We ran PET-OMat-S (machine-learned potential) on tetragonal SnAgIn2 (110) in P4/mmm (t_film = 7.0 Å) and found that its surface energy is 0.37 J/m2.

We ran PBE0@PBE on α-Ga2O3 (0001) (t_film = 4.5 Å) and found that its electron affinity is 3.21 eV. As measured, Ga2O3 (C2/m) has an electron affinity of 4 eV (approximate).

We ran r2SCAN on Mo3IrO8 in R-3 and found that its density of states within about 0.4 eV of the Fermi level is 0.218 states/eV per atom, its spin polarisation near the Fermi level is 85.28 % and its largest spin moment on one atom is 1.081 μB.

When trigonal Zn2Ca2S3Se (11-20) in P3m1 (t_film = 6.3 Å) is calculated with HSE06@PBE, the calculated band gap is 3.41 eV.

When cubic In (110) in Im-3m (t_film = 8.1 Å) is calculated with PBE, the mean distance to the nearest neighbour is 3.254 Å, the distance between the film's outermost nuclei is 5.286 Å and the shortest distance between two atoms is 3.254 Å.

When hcp Cu (10-11) in P63/mmc (t_film = 7.9 Å) is calculated with PBE, the mean distance to the nearest neighbour is 2.537 Å, the distance between the film's outermost nuclei is 6.106 Å and the shortest distance between two atoms is 2.525 Å.

When a two-dimensional (2D) nanosheet of monoclinic ZrNbS2Te2 in P2/m (1L) is calculated with r²SCAN+D3(BJ), the cleavage energy is 0.43 J/m2.

When triclinic BiSb3Se3Te3 in P1 is calculated with rev-vdW-DF2, the calculated gap between filled and empty levels is 0.114 eV.

When gold at the copper position in rhombohedral Al4CuPt3 in R3 (1 in every 4 substituted) is calculated with PBEsol (remark: doubtful), the density of states within about 0.4 eV of the Fermi level is 0.220 states/eV per atom.

When Y substituting for Sr (12-fold site) in Ruddlesden–Popper Sr3Ti2O7 in I4/mmm (1 in 6) is calculated with PBEsol (remark: doubtful: the moment doesn't fit the electron count, so bands are partly filled on this k-mesh), the net spin moment of the cell is 0.708 μB and the largest spin moment on one atom is 0.156 μB.

When a (001) slab of ferruccite (NaBF4) in Cmcm (t_film = 3.5 Å) is calculated with SevenNet-l3i5 (machine-learned potential), the surface energy is 0.17 J/m2.

When orthorhombic ReMoS2Te2 (110) in Imm2 (t_film = 5.0 Å) is calculated with r2SCAN (remark: doubtful: it includes the strain energy of another functional's geometry), the surface energy is 0.50 J/m2.

When tetragonal Cu2TiHfGe2 (100) in I4mm (t_film = 5.5 Å) is calculated with PBEsol, the mean distance to the nearest neighbour is 2.517 Å, the distance between the film's outermost nuclei is 3.975 Å and the shortest distance between two atoms is 2.463 Å.

When Sr4HfZrSn2O12 in I4/m is calculated with PBEsol, the density is 6.471 g/cm³, the mean distance to the nearest neighbour is 2.169 Å, the lattice constant a is 8.062 Å, the lattice constant c is 8.289 Å, the mean distance from Hf to its 6 nearest neighbours is 2.058 Å and the mean distance from Zr to its 6 nearest neighbours is 2.073 Å.

When tetragonal ThSiO4 (110) in I41/amd (t_film = 5.0 Å) is calculated with r²SCAN+D3(BJ)-ATM, the ionization energy is 7.07 eV.

When alpha-cristobalite SiO2 (001) (t_film = 10.7 Å) is calculated with r²SCAN+D4, the calculated band gap is 4.23 eV. Experiment gives bulk SiO2 (quartz, P3121) a band gap of 9.0 eV (approximate).

We ran MACE-MPA-0 (machine-learned potential) on tetragonal Al2MnMo3 in P4mm (remark: without LO-TO splitting) and found that its top optical phonon is 313 cm-1.

When monoclinic Sn3Ca4Sr4Ge in Pm is calculated with PET-OMat-S (machine-learned potential), the bulk modulus is 28 GPa.

We ran r2SCAN on tetragonal Fe2BaS4 (100) in I4/m (t_film = 10.9 Å) (remark: doubtful) and found that its density of states within about 0.2 eV of the Fermi level is 0.874 states/eV per atom.

When orthorhombic SnCu2Au in Cmcm is calculated with PBEsol, the energy of formation is -0.06 eV/atom.

When trigonal TiWN2 (11-20) in P-3m1 (t_film = 8.6 Å) is calculated with WC (remark: doubtful: it includes the strain energy of another functional's geometry), the surface energy is 2.75 J/m2.

We ran MACE-MPA-0 (machine-learned potential) on LiAlSi in P4/nmm and found that its volume is 17.4 Å³/atom. In experiments on LiAlSi (F-43m), the volume is 17.38 Å³/atom (diffraction).

We ran r2SCAN on wurtzite AgBr (11-20) (t_film = 8.7 Å) and found that its electron affinity is 4.24 eV. In the lab, AgBr (Fm-3m) shows an electron affinity of 3.5 eV.

When trigonal Cu9Au2Pt (0001) in P-3m1 (t_film = 19.2 Å) is calculated with EAM (force field), the surface energy is 1.33 J/m2.

When cubic Pd (110) in Fm-3m (t_film = 21.9 Å) is calculated with vdW-DF-C09, the density of states within about 0.2 eV of the Fermi level is 2.140 states/eV per atom.

We ran AM05 on a two-dimensional (2D) nanosheet of rhombohedral Bi2Te3 in R-3m (1L) and found that its electron affinity is 4.25 eV. As measured, Bi2Te3 (R-3m) has an electron affinity of 5.2 eV.

We ran r2SCAN on the (001) surface of HfZr2N3 in I4/mmm (13.8 Å film) and found that its density of states within about 0.2 eV of the Fermi level is 0.319 states/eV per atom.

When C substituting for B in Sc3BIn in R-3m (1 in 7) is calculated with PBEsol, the lattice constant a is 6.532 Å, the lattice constant c is 7.993 Å, the mean distance from the doped site to its 6 nearest neighbours is 2.262 Å and the change in volume per atom is -1.283 %.

When monoclinic AgP2SbSe6 in C2 is calculated with r²SCAN+D3(BJ), the calculated smallest direct gap is 1.389 eV.

When orthorhombic BaSO3 in Pnma is calculated with optB88-vdW, the mean electron mass is 1.03 m_e.

We ran PBE on monoclinic Ag5Li2 (100) in C2/m (t_film = 4.9 Å) and found that its work function is 4.12 eV.

When rhombohedral Sn2BiNaO6 in R3 is calculated with PBEsol, the mean electronic relative permittivity is 5.109, the long-wavelength refractive index (mean over directions) is 2.260 and the birefringence (extraordinary less ordinary index) is -0.097.